First-principles data

When HfZr2TaN4 [P3m1] is calculated with SCAN, the electronic DOS in a window of about ±0.4 eV centered on the Fermi energy is 0.308 states/eV per atom.
We ran PET-OMat-S (machine-learned potential) on Zr4Ge3Sn [P3m1] (-1.2% biaxial strain in the (0001) plane) and found that its strain energy Es is 2.005 meV/atom and its mean in-plane normal stress in the tension-positive convention is -1.170 GPa.
We ran r²SCAN+rVV10 on 2H-molybdenum ditelluride (-1% uniaxial strain along [11-20]) and found that its volume is 25.6 Å³ per atom. Measurements on unstrained MoTe2 (P63/mmc) find a volume of 24.96 Å³/atom (diffraction).
When antifluorite diiridium phosphide is calculated with optB86b-vdW (remark: without LO-TO splitting), the highest Γ-point phonon frequency is 322 cm⁻¹.
We ran GGA-PBEsol on Ba2SrZr2Nb2O12 [R-3m] and found that its formation enthalpy is -3.17 eV/atom.
We ran GGA-PBE on FeAg3 [Pm-3m] (remark: not the ground state) and found that its lowest ω_opt(Γ) (< 0 if imaginary) is 100.7 cm⁻¹.
We ran PET-OMAD-S (machine-learned potential) on PbSiGe2 [F-43m] and found that its formation enthalpy is 0.23 eV/atom.
When Mn3NiGe2O8 [Imma] is calculated with PBE+U, the largest atomic spin magnetic moment is 4.620 μB.
We ran SCAN on MnFe4 [I4/mmm] and found that its net spin moment is 2.78 Bohr magnetons per atom.
We ran PBE+D3(BJ) on Al4S3Se3 [P2/m] and found that its d_min(Se–first shell) is 2.433 Å and its longest center-to-vertex distance in the Se coordination polyhedron is 2.706 Å.
When zinc-blende AlP [F-43m] is calculated with r²SCAN+D3(BJ), the volume is 20.3 Å³ per atom.
When Nd2PtO4 [Fmmm] is calculated with r²SCAN (remark: doubtful: differences from other cells or methods may come from unequal k-meshes, smearings or other settings), the largest atomic spin magnetic moment is 2.884 μB.
When manganese sulfide [P6_3/mmc] (-0.8% uniaxial strain along [11-20]) is calculated with GGA-PBE (remark: doubtful), the electronic DOS in a window of about ±0.2 eV centered on the Fermi energy is 0.093 states/eV per atom.
We ran WC on LaSrBi [Imm2] and found that its computed band-gap energy is 0.00 eV.
When PbSnS3 [R3m] (+2.4% biaxial strain in the (0001) plane, other dimensions held) is calculated with GGA-PBE, the electronic DOS in a window of about ±0.2 eV centered on the Fermi energy is 0.190 states/eV per atom.
We ran PBE+D3(BJ) on GaAlB2N4 [P3m1] (at 2 GPa) and found that its lattice parameter a is 2.604 Å, its lattice parameter c is 13.27 Å, its density is 3.715 g/cm³, its mean NN distance is 1.744 Å, its d_min(N–first shell) is 1.504 Å and its longest center-to-vertex distance in the N coordination polyhedron is 2.098 Å.